PBEsol run on AgNbCl₆, atomically thin sheet, in the NaNbCl₆ lattice finished: theoretical smallest direct gap = 1.528 eV
LDA run on zinc-blende TiC (space group F4̄3m) finished: theoretical smallest direct gap = 0.288 eV
HSEsol run on trigonal In₅GaAs₆ (space group P31m) finished: theoretical smallest direct gap = 0.370 eV
PBEsol0 run on rhombohedral KNbO₃ (space group R3m) finished: theoretical smallest direct gap = 5.414 eV
optB88-vdW run on trigonal GaAlBN₃ (space group P3m1) finished: theoretical smallest direct gap = 3.226 eV
PBE0@PBE run on In2AlGaN4 (space group P3m1), -1.6% uniaxial strain along [11-20] finished: theoretical smallest direct gap = 2.306 eV
PBE0@PBE run on hexagonal LiO (space group P63/mmc), +1.5% biaxial strain in the (0001) plane, other dimensions held finished: theoretical smallest direct gap = 5.250 eV; vs experiment: unstrained LiO (P63/mmc): optical gap 3.0 eV (powder, 295 K, UV/Vis diffuse reflectance)
PBE0@PBE run on MoSSe, sheet, -2% biaxial strain in its plane finished: theoretical smallest direct gap = 3.179 eV
HSE06@PBE run on tetragonal Na₄Ag₄SeSTe₂ (space group I4mm) finished: theoretical smallest direct gap = 0.939 eV
GW (G₀W₀@PBE) run on orthorhombic GaAl₃As₄ (space group Amm2), biaxial ε_∥ = +2.4%, (100) plane finished: theoretical smallest direct gap = 1.611 eV; vs experiment: unstrained Ga0.25Al0.75As (alloy, F-43m): smallest direct gap 2.42 eV (300 K, Schottky barrier photoresponse)
HSE06@PBE run on hexagonal Ca₂NH (space group P6̄m2), at a pressure of 6 GPa finished: theoretical smallest direct gap = 2.641 eV
HSE06@PBE run on orthorhombic Mg₆CdZnSe₈ (space group Cmmm), biaxial ε_∥ = -0.5%, (100) plane finished: theoretical smallest direct gap = 1.168 eV
r²SCAN+rVV10 run on monoclinic LiPO₂H₂ (space group C2/m) finished: theoretical smallest direct gap = 5.567 eV
HSE06@PBE run on orthorhombic MgCd₂Zn₃O₆ (space group C222), sheared by +4.5% between the [100] and [010] axes finished: theoretical smallest direct gap = 1.987 eV
HSE06@PBE run on rhombohedral Na₂TaNbO₆ (space group R3̄), -3% axial strain in the [0001] direction finished: theoretical smallest direct gap = 4.095 eV
HSE06 run on trigonal YAl₃Ga₂N₆ (space group P3m1), biaxial ε_∥ = -3.6%, (0001) plane (remark: doubtful: the step to a band edge, which was taken from another method's bands, may not hold here) finished: theoretical smallest direct gap = 1.453 eV
revPBE run on cubic perovskite KMgF₃ finished: theoretical smallest direct gap = 7.513 eV
PBEsol run on rhombohedral Cu₃TaSe₃S (space group R3m), biaxial ε_∥ = +1%, (112̄0) plane finished: theoretical smallest direct gap = 2.057 eV
HSE06 run on tetragonal In₃PAs₂ (space group I4̄m2) finished: theoretical smallest direct gap = 0.468 eV; vs experiment: In3PAs2 (alloy, F-43m): band gap 0.7 eV (0 K, transmission edge and photoluminescence)
HSE06@PBE run on hexagonal GaS (space group P6₃mc), sheared by +3.38% between the [11̄00] and [112̄0] axes finished: theoretical smallest direct gap = 2.494 eV; vs experiment: unstrained GaS (P63/mmc): smallest direct gap 2.92 eV (modulated reflectance at room temperature)
HSE03 run on trigonal ZrSi₅C₆ (space group P3m1) finished: theoretical smallest direct gap = 1.508 eV
GLLB-SC run on trigonal TiSi₂C₃ (space group P3m1) finished: theoretical smallest direct gap = 2.195 eV
HSE06 run on orthorhombic HfSn₃O₈ (space group Cmmm), in the HfTi₃O₈ lattice finished: theoretical smallest direct gap = 5.171 eV
GW (G₀W₀@LDA) run on ZnTe finished: theoretical smallest direct gap = 1.945 eV; vs experiment: band gap 2.26 eV